NiCu4 [I4/m], -2.4% biaxial strain in the (001) plane by r2SCAN+rVV10 -> volume per atom 10.9 Å³ per atom
PdSn₂ [Fm3̄m], +3% [001] uniaxial strain by HSE06 (remark: doubtful: the k-mesh, or the interpolation on it, may be too coarse) -> volume per atom 22.7 Å³ per atom; vs expt.: unstrained PdSn2 (I41/acd): volume = 21.37 Å³/atom (diffraction)
SrBeSi₂As₄ [I4̄] by r2SCAN+rVV10 -> volume per atom 22.3 Å³ per atom
Rb₂SnBrI₃ [Immm] by PET-OMat-S (machine-learned potential) -> volume per atom 49.3 Å³ per atom
Ba2HfTiRh2P4 [C222] by HSE12 -> volume per atom 21.2 Å³ per atom
NaFe2IO6 [R3] by r2SCAN -> volume per atom 12.0 Å³ per atom
ordered CdSe₀.₇₅Te₀.₂₅ [R3m] by PET-OMat-S (machine-learned potential) -> volume per atom 31.4 Å³ per atom
In₃NAs₂ [P3m1] by LDA -> volume per atom 23.2 Å³ per atom
Zr₂TaRu₆In₃ [Cmmm] by PBEsol -> volume per atom 16.3 Å³ per atom
Ti₆Nb₂VZn₃ [Cmmm], (001) plane strained biaxially by +2.4% by SOGGA11 -> volume per atom 17.3 Å³ per atom
CdBe5S4Te2 [P3m1] by PBEsol -> volume per atom 18.4 Å³ per atom
RbF₂ [I4/mmm], +3% [100] uniaxial strain by PBEsol -> volume per atom 18.7 Å³ per atom
Y3IrCu2Al3 [P-62m] by PET-OMat-S (machine-learned potential) -> volume per atom 19.4 Å³ per atom
CuPbF6 [R-3] by PET-OMat-S (machine-learned potential) -> volume per atom 15.2 Å³ per atom
YZrCu₂Sn₂ [P6̄m2] by r2SCAN -> volume per atom 20.3 Å³ per atom
Zn6TiO8 [Fm-3m], +1.5% uniaxial strain along [111] by r2SCAN -> volume per atom 10.4 Å³ per atom